Simulation summary

| Compound | Space group | Case | Theory | Remark | Result | lab value |
|---|---|---|---|---|---|---|
| AcOBr | P4/nmm | neutral Br vacancy, 24-atom cell | DFT-HSE06 | - | calculated widest band gap in the vicinity of the Fermi level 3.731 eV; calculated electronic gap between occupied and empty levels 0.863 eV; net μ_spin per cell 1 μ_B; largest single-site spin moment (m_max) 0.028 μ_B | - |
| MgBiO3 (magnesium bismuth oxide) | R3 | Pb_{Bi} (site 1 of 2), 7.14% Pb doping | DFT-PBEsol | - | calculated widest band gap in the vicinity of the Fermi level 0.696 eV; calculated electronic gap between occupied and empty levels 0.000 eV | - |
| K3Ir2O6 | R-3 | - | r2SCAN0 | - | calculated widest band gap in the vicinity of the Fermi level 0.827 eV; calculated electronic gap between occupied and empty levels 0.747 eV | - |
| Cd5Hg3Se6Te2 | P1 | neutral Se vacancy (site 3 of 6), 32-atom cell | DFT-PBEsol | - | calculated widest band gap in the vicinity of the Fermi level 0.478 eV; calculated electronic gap between occupied and empty levels 0.478 eV | - |
| TiSiC2 | R3m | Hf_{Ti} (site 2 of 2), substituted fraction x = 1/8 | revTPSS | - | calculated widest band gap in the vicinity of the Fermi level 0.924 eV; calculated electronic gap between occupied and empty levels 0.924 eV | - |
| Cs5Nb2S4Cl9 | Immm | Te_{Cl} (site 2 of 3), substituted fraction x = 1/18 | r2SCANh | doubtful | calculated widest band gap in the vicinity of the Fermi level 1.210 eV | - |
| InAlPAs | P-4m2 | Cd substituting for Al, 6.25% Cd | HLE17 | - | calculated widest band gap in the vicinity of the Fermi level 1.365 eV; calculated electronic gap between occupied and empty levels 0.000 eV | - |
| In7PAs4Sb2 | P1 | neutral As_{In} (site 4 of 7), supercell size: 28 atoms | PBE0 | - | calculated widest band gap in the vicinity of the Fermi level 0.647 eV; calculated electronic gap between occupied and empty levels 0.647 eV | - |
| Na2PtTe2 (sodium platinum telluride) | Cmc2_1 | neutral V_{Te} (7-fold site), supercell size: 30 atoms | DFT-r2SCAN | - | calculated widest band gap in the vicinity of the Fermi level 0.562 eV; calculated electronic gap between occupied and empty levels 0.562 eV | - |
| Gd2Sn2O7 (gadolinium tin oxide) | Fd-3m | Hf_{Gd}, substituted fraction x = 1/8 | DFT-HSE06 | - | calculated widest band gap in the vicinity of the Fermi level 4.132 eV; calculated electronic gap between occupied and empty levels 0.000 eV | undoped Gd2Sn2O7 (Fd-3m): band gap 4.9 eV (experimental value quoted from Pei et al.) |
| GaAl2AsSb2 | Cm | - | ωB97X | - | calculated widest band gap in the vicinity of the Fermi level 5.567 eV; calculated electronic gap between occupied and empty levels 5.567 eV | - |
| Ca2NbN3 (calcium niobium nitride) | Cmc2_1 | neutral V_{Ca}, supercell size: 36 atoms | DFT-r2SCAN | - | calculated widest band gap in the vicinity of the Fermi level 2.641 eV; calculated electronic gap between occupied and empty levels 0.000 eV | - |